Calculated properties

RbNaNb2Se4 in P-3m1 / HSE06 with spin-orbit coupling where it matters, over all directions / mean electron effective mass: 0.87 m_e
Al1 B1 Be1 in F-43m / HSE06 with spin-orbit coupling where it matters, over all directions / mean electron effective mass: 0.26 m_e
In2 S4 Te1 in I4/m / r2SCAN+rVV10, without spin-orbit coupling, over all directions / mean electron effective mass: 0.33 m_e
Si in Imma / r2SCAN, without spin-orbit coupling, over all directions / mean electron effective mass: 0.32 m_e; vs expt.: Si (Fd-3m): electron mass = 0.26 mₑ (a conductivity mass)
Cl2 Se2 Zn3 in P-4m2 / DFT (r2SCAN) / mean electron effective mass: 0.24 m_e
Au1 Li2 O4 P1 in Pmn2_1 / r2SCAN, without spin-orbit coupling, over all directions / mean electron effective mass: 0.55 m_e
HfSn2S4 in Pnma / HSE06 with spin-orbit coupling where it matters, over all directions / mean electron effective mass: 0.77 m_e
MgNiO3 in R-3 / r2SCAN+U+rVV10, without spin-orbit coupling, over all directions / mean electron effective mass: 5.77 m_e
Ga4 N4 O1 Zn1 in R3m / HSE06 with spin-orbit coupling where it matters, over all directions / mean electron effective mass: 0.22 m_e
H1 N1 Zr1 in F-43m / r2SCAN, without spin-orbit coupling, over all directions / mean electron effective mass: 0.56 m_e
As1 Ba1 Ca2 Cd5 Mg1 P5 in Cm / r2SCAN, over all directions / mean electron effective mass: 0.18 m_e
ZnInPS in R3m / HSE06 with spin-orbit coupling where it matters, over all directions / mean electron effective mass: 0.17 m_e